At the HSE06@PBE level, SnS₂(110) (space group I-42d, no. 122) (8.1-Å-thick slab) shows an EA of 4.57 eV. As measured, SnS2 (P-3m1) has an electron affinity of 4.24 eV.
At the HSE06@PBE level, a sheet of W2S3Se (remark: doubtful) shows an EA of 3.10 eV.
According to r²SCAN+rVV10, a sheet of CdCl2 (space group P-4m2) (3 layers) has an EA of 4.46 eV.
According to PBE, a 2D sheet of SbRhS₄ has an EA of 5.46 eV.
At the HSE06 level, a slab cut parallel to the (110) plane of Cs₂WCl₆ (~7 Å thick, outermost Cl replaced by Br) shows an EA of 4.35 eV.
At the PBE level, the (010) surface of InGa2Sb3 (space group Cm) (13.5 Å film) shows an EA of 4.01 eV.
At the LDA level, a 2D sheet of ScHO₂ (space group Cmc2₁, no. 36) (layer count 1) shows an EA of 1.32 eV.
At the r²SCAN level, zinc-blende ZnS(110) (space group F-43m, no. 216) (5.7-Å-thick slab) shows an EA of 3.37 eV. When the (110) surface of ZnS (F-43m) is measured, the electron affinity is 3.8 eV ((110) face, photoemission ionisation energy minus band gap).
At the PBE level, wurtzite AlN(10-10) (13.6-Å-thick slab) shows an EA of 2.98 eV. As measured, AlN (wurtzite, P63mc) has an electron affinity of 1.9 eV (298 K).
According to PBEsol, diamond cubic Si(001) (d_slab = 6.8 Å, hydrogen termination) has an EA of 3.69 eV.
At the PBEsol level, InGa₃As₃Sb(010) (space group Cm, no. 8) (10.4-Å-thick slab) shows an EA of 4.22 eV.
According to r²SCAN, a 2D sheet of 1T-HfS₂ (space group P-3m1, no. 164) (thickness of 3 layers) has an EA of 5.13 eV.
At the r²SCAN level, MgCdSSe(11-20) (space group P3m1, no. 156) (4.2-Å-thick slab) shows an EA of 3.37 eV.
At the PBE+D3(BJ) level, the (001) facet of bridgmanite (MgSiO₃) (9.5-Å-thick slab) shows an EA of 3.04 eV.
According to HSE06@PBE, RbAsF₆(11-20) (space group R-3, no. 148) (7.6-Å-thick slab) has an EA of 3.07 eV.
At the PBE level, the (010) surface of LiBeBO3 (space group P-1) (11.9 Å film) shows an EA of 1.05 eV.